PBEsol predicts that Y₅O₇ (space group C2/m, monoclinic) has a volume per atom of 13 Å³/atom. rSCAN gives Sb (space group Pm3̄m, cubic) a volume per atom of 30 Å³/atom. As measured, it has a volume of 31.55 Å³/atom (diffraction). PBEsol gives Co₄PdCu (space group P6̄, hexagonal) (+0.8% axial strain in the [112̄0] direction) a volume per atom of 11 Å³/atom. r2SCAN gives Ti4AlPbC2 (space group P-6m2) a volume per atom of 15 Å³/atom. PET-OMAD-S (machine-learned potential) predicts that MgHgPb₂P₄ (space group I4̄, tetragonal) has a volume per atom of 26 Å³/atom. PBEsol predicts that SrAg₂Se₂ (space group C2/c, monoclinic) has a volume per atom of 24 Å³/atom. TPSS gives HfTaF6 (space group Fm-3m) (remark: doubtful: a missing or small moment may come from starting with too little spin, or none) a volume per atom of 18 Å³/atom. LAK predicts that ordered InP₀.₅As₀.₅ (space group P4̄m2, tetragonal) has a volume per atom of 28 Å³/atom. PBEsol predicts that Fe₆CSi₂ (space group P6̄2m, hexagonal) (spin-paired calculation) has a volume per atom of 10 Å³/atom. MACE-MPA-0 (machine-learned potential) gives MnFe₂PdPt₂ (space group P4mm, tetragonal) (remark: not the ground state) a volume per atom of 14 Å³/atom. rVV10 gives C₂P₂O₆S₂ (space group C2/c, monoclinic) (at 6 gigapascals) a volume per atom of 13 Å³/atom. HSE06 predicts that BaCa₃Rh₆Cu₂ (space group R3m, rhombohedral) (-2.4% axial strain in the [0001] direction) has a volume per atom of 18 Å³/atom.